diamond cubic Si (space group Fd-3m) | rSCAN | calculated smallest direct gap 2.732 eV [lab value: smallest direct gap = 3.3 eV (298 K)]
Ga3AlN4 (space group Cm) | optB88-vdW | calculated smallest direct gap 2.231 eV [lab value: Ga3AlN4 (alloy, P63mc): band gap = 3.95 eV (film, 106 nm, 300 K, spectroscopic ellipsometry)]
La2ZnTiO6 (space group R-3) | r2SCAN0 | calculated smallest direct gap 5.857 eV [lab value: La2ZnTiO6 (P21/c): band gap = 3.9 eV (powder, diffuse reflectance)]
Ba₂ZrTiO₆ (space group P4/mmm), +0.5% [001] uniaxial strain | DFT-PBEsol | calculated smallest direct gap 1.984 eV
sulphur (space group P3₂21) | PBE+D3(BJ) | calculated smallest direct gap 2.067 eV
GaAlSb₂ (space group R3m), +1% equibiaxial strain in (0001) | AM05 (remark: doubtful: the gap is so narrow that the bands may be crossed or inverted) | calculated smallest direct gap 0.117 eV
Ca2PbZrO6 (space group Fm-3m), on the lattice of Sr2PbZrO6 | DFT-PBE | calculated smallest direct gap 2.792 eV
calcium difluoride (space group P4₂/mnm), pressurized to 2.5 GPa | GW (G0W0@PBE) | calculated smallest direct gap 10.67 eV [lab value: CaF2 (Fm-3m) at ambient pressure: smallest direct gap = 12.1 eV (far-UV reflectance)]
Pb₃CdS₄ (space group Pmmm), biaxially strained by +2% in the (001) plane, cell otherwise fixed | DFT-r2SCAN | calculated smallest direct gap 0.650 eV
ZrO2 (space group P42/nmc), +0.8% uniaxial strain along [100] | GW (G0W0@LDA) | calculated smallest direct gap 5.825 eV [lab value: ZrO2 (tetragonal, P42/nmc): smallest direct gap = 5.87 eV (film, nanostructure, 5 nm layers in Al2O3 nanolaminate, Al2O3 absorption subtracted, optical transmission and reflection)]
SnSi₄C₇ (space group P-6) | GFN1-xTB (tight binding) | calculated smallest direct gap 0.714 eV
LiNbO3 (space group Amm2) | DFT-HSE06 | calculated smallest direct gap 4.860 eV [lab value: LiNbO3 (R3c): smallest direct gap = 4.0 eV (single crystal, 298 K, direct transition)]
AgCu₃O₂ (space group Cmce), +2% strain along [100], no Poisson relaxation | PBEsol0 | calculated smallest direct gap 2.591 eV
tetragonal barium titanium oxide (space group P4mm), +1.2% equibiaxial strain in (110) | DFT-HSE06 | calculated smallest direct gap 3.781 eV [lab value: unstrained BaTiO3 (tetragonal, P4mm): smallest direct gap = 3.05 eV (single crystal, 298 K, from k^2 extrapolation, optical absorption edge)]
Li12Ga4SO11 (space group Amm2) | B3LYP | calculated smallest direct gap 3.548 eV
antifluorite Li2Te (space group Fm-3m), +2.25% uniaxial strain along [001], other dimensions held | PBE0@PBE | calculated smallest direct gap 4.445 eV
Pb3HfTi2O9 (space group P4mm) | DFT-HSE06 | calculated smallest direct gap 3.902 eV
gallium(III) nitride | HSE06@PBE | calculated smallest direct gap 2.900 eV [lab value: band gap = 3.39 eV (wurtzite, 298 K)]
AlInO₃ (space group R3c), fixed ScInO₃ cell | DFT-PBE | calculated smallest direct gap 1.545 eV
magnesium sulphide (space group P6₃mc), +2.4% equibiaxial strain in (0001) | DFT-r2SCAN | calculated smallest direct gap 3.961 eV
GaB₃N₃P (space group Pmm2), pressurized to 2 GPa | GFN1-xTB (tight binding) | calculated smallest direct gap 1.204 eV
Ga3AlO6 (space group Cm) | DFT-PBE | calculated smallest direct gap 2.577 eV [lab value: Al0.5Ga1.5O3 (alloy, monoclinic beta, C2/m): band gap = 5.15 eV (film, XPS energy loss onset)]
ZrS2, sheet, on the lattice of SnS2 | DFT-r2SCAN | calculated smallest direct gap 2.025 eV
gallium monosulfide, freestanding sheet | DFT-PBEsol | calculated smallest direct gap 2.841 eV
BaPbZr₂O₆ (space group Pmm2), +3% equibiaxial strain in (001) | PW91 | calculated smallest direct gap 3.142 eV
InGaAl2P4 (space group Cm) | HSE06@PBE | calculated smallest direct gap 2.523 eV
ZnPbO₂ (space group P4mm), -1% [100] uniaxial strain | DFT (LDA) | calculated smallest direct gap 1.612 eV
CdZnS2 (space group R3m) | HSE06@PBE | calculated smallest direct gap 2.370 eV
Li₂CS₃ (space group C2/m) | PBE+D4 | calculated smallest direct gap 0.741 eV
hafnium zirconate (space group I-4m2) | DFT (LDA) | calculated smallest direct gap 4.247 eV
Ga₄PAs₃ (space group Pm) | GW (G0W0@PBE) | calculated smallest direct gap 1.458 eV [lab value: Ga4PAs3 (alloy, F-43m): band gap = 1.72 eV (film, photoluminescence)]
Ga₅ScN₆ (space group R3), fixed Ga₅AlN₆ cell | DFT (LDA) | calculated smallest direct gap 2.785 eV